Calculated properties

PBE+D3(BJ) predicts that a nanosheet of Bi2Te3-type In2Te3 (2-layer slab) (remark: doubtful) has an electronic DOS in a window of about ±0.2 eV centered on the Fermi energy of 0.346 states/eV per atom. DFT-PBEsol predicts that ordered Hf0.25Zr0.25Ti0.5N(100) in I4/mmm, No. 139 (6.6-Å-thick slab) has an electronic DOS in a window of about ±0.2 eV centered on the Fermi energy of 0.430 states/eV per atom. DFT-PBEsol gives the (10-10) surface of AlGaN2 in R-3m (3.4 Å film) a calculated minimum direct band gap of 0.322 eV. PBE+D3(BJ) predicts that Nb3Br8 in R-3m has an E_f of -1.15 eV/atom. rVV10 predicts that a sheet of HfTiAs2Br2 in Pm (1 layer) has a calculated Eg of 1.17 eV. DFT-PBE predicts that AlGaIrRu(110) in P4mm, No. 99 (8.5-Å-thick slab) has a work function φ of 4.83 eV. DFT-PBE gives an antimony atom occupying a selenium lattice site (site 2 of 2) in a sheet of Al6Te2SSe3 (substituted fraction x = 1/9) (remark: doubtful) an EA of 4.90 eV. SCAN predicts that GaBP2 in P3m1 (remark: doubtful: it includes the strain energy of another functional's geometry) has an E_f of -0.16 eV/atom. DFT-r2SCAN gives the neutral lithium interstitial in Al2Ga5Sb7 in Imm2, No. 44 (vs. pure elements, 28 atoms/cell) a formation energy E_f of 0.17 eV. DFT-PBEsol predicts that NiTiSi4(11-20) in R-3m, No. 166 (7.3-Å-thick slab) has an electronic DOS in a window of about ±0.2 eV centered on the Fermi energy of 0.480 states/eV per atom. DFT-r2SCAN gives a gallium atom occupying an aluminum lattice site in chalcopyrite AlAgS2 (substituted fraction x = 1/8) a cell parameter a of 5.727 Å, a unit-cell edge length c of 10.34 Å, an average distance from the dopant site to its 4 nearest neighbors of 2.284 Å and a ΔV/V (per-atom volumes) of 0.189 %. DFT-PBEsol gives the (11-20) surface of wurtzite InN in P63mc (3.5 Å film) a calculated minimum direct band gap of 1.290 eV. When bulk InN (P63mc) is measured, the band gap is 0.7 eV (photoluminescence). DFT-PBE gives the (100) surface of HfO2 in P42/nmc (16.2 Å film) a calculated Eg of 3.74 eV. Measurements on bulk HfO2 (monoclinic, P21/c) find a band gap of 5.8 eV. DFT-PBE predicts that the (11-20) surface of CaGa2Sb2 in R-3m (6.5 Å film) has an average nearest-neighbor distance of 2.703 Å, a separation of the film's two opposite outermost atomic planes of 4.645 Å and a shortest nearest-neighbor distance of 2.519 Å. DFT-PBEsol gives an arsenic atom occupying an oxygen lattice site (next to 3 Ga and 1 In) in Ga2CuInO4 in P-6m2, No. 187 (with 6.25% arsenic) an average distance from the dopant site to its 4 nearest neighbors of 2.711 Å and a ΔV/V (per-atom volumes) of 9.484 %. DFT-PBE gives Ga2InN3 in Imm2, No. 44 a V/N of 13.1 A^3/atom. DFT (LDA) gives β-Si3N4(0001) (4.4-Å-thick slab) an EA of 4.88 eV. In experiments on Si3N4 (amorphous), the electron affinity is 2.1 eV. MACE-MPA-0+D3(BJ) (machine-learned potential) gives ordered SrHf0.5Zr0.5O3(100) in I4/m, No. 87 (5.8-Å-thick slab) a surface energy of 1.26 J m⁻². DFT-PBE gives a neutral Te interstitial in CdZnTe2 in R3m (28-atom cell, from the pure elements) a formation energy E_f of 1.56 eV. PBE0@PBE gives zinc blende Si0.5Ge0.5(110) (H-passivated thin film, t = 15.7 Å) a calculated minimum direct band gap of 2.088 eV. LAK gives AlGaNP(11-20) in P3m1, No. 156 (5.3-Å-thick slab) (remark: doubtful: it includes the strain energy of another functional's geometry) a surface energy of 0.74 J m⁻². PET-OMat-S (machine-learned potential) predicts that Al2Ga4P3As3 in P1 has an E_f of -0.43 eV/atom. DFT-PBEsol predicts that AuZn in P63/mmc has a cell parameter a of 3.930 Å, a unit-cell edge length c of 5.380 Å, a density of 12.11 g/cm^3, an average nearest-neighbor distance of 2.637 Å and a shortest nearest-neighbor distance of 2.637 Å. PBE+D3(BJ) gives HfZrBr7Cl in P1 an E_f of -1.68 eV/atom.